ReSTe (F-43m, cubic); DFT-PBE; lattice constant a: 10.16 Å; density: 8.757 g/cm³; mean distance to the nearest neighbour: 2.505 Å; shortest distance between two atoms: 2.346 Å [expt.: a = 10.057 Å (diffraction)]
CoNi3O4 (Cmmm, orthorhombic); DFT-PBE; lattice constant a: 6.020 Å; lattice constant b: 8.428 Å; lattice constant c: 2.995 Å
SiC (P3m1); DFT-PBE; lattice constant a: 3.095 Å; lattice constant c: 12.66 Å
CaPt3O4 (Pm-3n, cubic); DFT-PBE; lattice constant a: 5.860 Å
MoSiC2 (P3m1, trigonal), Sb at the Si position (Sb_Si) (site 3 of 3), 1 in 12; DFT-PBEsol; lattice constant a: 3.110 Å; lattice constant c: 16.62 Å; mean distance from the doped site to its 4 nearest neighbours: 2.091 Å; change in volume per atom: 1.588 %
Li2NbBiO6 (R3); DFT (LDA); lattice constant a: 5.294 Å; lattice constant c: 13.96 Å
Ga5AlAsSb5 (Cm, monoclinic), Sn at the Ga position (Sn_Ga) (site 4 of 5), 20% Sn; DFT-PBE; lattice constant a: 16.25 Å; lattice constant b: 4.434 Å; lattice constant c: 10.53 Å; mean distance from the doped site to its 4 nearest neighbours: 2.822 Å; change in volume per atom: 5.140 %
tin monoxide (Pmn2_1, orthorhombic), N at the O position (N_O), 1 in 16; PBE+D3(BJ); lattice constant a: 3.359 Å; lattice constant b: 5.643 Å; lattice constant c: 3.906 Å; mean distance from the doped site to its 3 nearest neighbours: 2.132 Å; change in volume per atom: -1.042 %